Simulation summary

compound  symmetry  system  theory  remark  result  experiment
HfZrSe3Te  P3m1  -1% biaxial strain in the (0001) plane  r2SCAN+rVV10  -  volume per atom 26.4 Å³/atom  -
BeZnS2  I-42d  -  SevenNet-l3i5 (machine-learned potential)  -  Hill-averaged shear modulus GH 38.76 GPa; polycrystalline Young's modulus (Hill) 99.64 GPa; c11 114.5 GPa; c12 62.88 GPa; c13 60.18 GPa; c33 102.2 GPa  -
V2Fe  Fmmm  -  PET-OMat-S (machine-learned potential)  without LO-TO splitting  maximum zone-center phonon frequency (no LO-TO splitting) 261 cm^-1  -
RbCsAg3AuSb2  Cm  -  r2SCAN+SOC  -  ΔHf -0.22 eV/atom  -
CsVOBr3Cl  P1  -  DFT-PBEsol  -  calculated bandgap energy 0.84 eV  -
LuAl2N3  Imm2  -  DFT-PBEsol  -  εs 10.2  -
boron nitride  Fmm2  -  r2SCAN+rVV10  -  volume per atom 8.9 Å³/atom  BN (F-43m): volume 5.91 Å³/atom (diffraction)
In5N4As  Imm2  -  DFT-PBEsol  -  calculated bandgap energy 0.00 eV  -
alpha-SnS  Pnma  -  GW (G0W0@r2SCAN)  -  calculated bandgap energy 1.44 eV  band gap 1.1 eV (orthorhombic, approximate)
LiSr4B3N6  Im-3m  -  DFT-PBEsol  doubtful: two programs disagree under PBEsol  lowest zone-center optical phonon frequency (negative if imaginary) 52.35 cm^-1  -
Co2Sn3Pb  Fmm2  at p = 6 GPa  r2SCAN+SOC  -  volume per atom 17.7 Å³/atom  -
In2GaNSb2  P3m1  biaxial ε∥ = +1.5%, (11-20) plane  DFT-PBEsol  -  electrical resistivity at 300 K 114.2 uOhm cm  -
K2CdTiO4  I-4  -  DFT (r2SCAN)  doubtful  harmonic mean of the directional hole effective masses 6.502 m_e  -
KRb2Sc3Te6  Cm  -  AK13  -  average ε∞ 6.087; direction-averaged n(0) 2.467  -
Ru2Ge  Immm  -  DFT (r2SCAN)  -  volume per atom 14.4 Å³/atom  -
In2Al2N3As  Pm  biaxial ε∥ = -3%, (001) plane  DFT-PBEsol  -  electronic density of states near the Fermi level (within about 0.2 eV) 0.148 states/eV per atom; E_strain 18.80 meV per atom; mean in-plane normal stress in the tension-positive convention -6.535 GPa  -
InSnS3  P-31m  -  r2SCAN+D3(BJ)  -  harmonic mean of the directional hole effective masses 1.556 m_e  -
SnSi5  I-4m2  +2.4% uniaxial strain along [110]  DFT (r2SCAN)  without LO-TO splitting  maximum zone-center phonon frequency (no LO-TO splitting) 476 cm^-1  -
Mg2Bi2S4IBr  Cm  -  hybrid DFT (HSE06)  -  CBM effective mass 0.39 m_e  -
Be3CdTe4  Cm  -  OFR2  doubtful: it includes the strain energy of another functional's geometry  E_mix (ref. CdTe and BeTe, both P63mc) 61.70 meV per atom  -
MgAgP  P4/nmm  -  PET-MAD-S 1.6 (machine-learned potential)  without LO-TO splitting  maximum zone-center phonon frequency (no LO-TO splitting) 333 cm^-1  -
CaMgIn  P4/nmm  at p = 4 GPa  DFT (r2SCAN)  -  lowest zone-center optical phonon frequency (negative if imaginary) 78.93 cm^-1  -
BaSrAuAs  F-43m  -  DFT-PBEsol  without LO-TO splitting  maximum zone-center phonon frequency (no LO-TO splitting) 114 cm^-1  -
rock-salt ScS  Fm-3m  -1.5% uniaxial strain along [001]  DFT-PBEsol  -  lowest zone-center optical phonon frequency (negative if imaginary) 321.5 cm^-1  -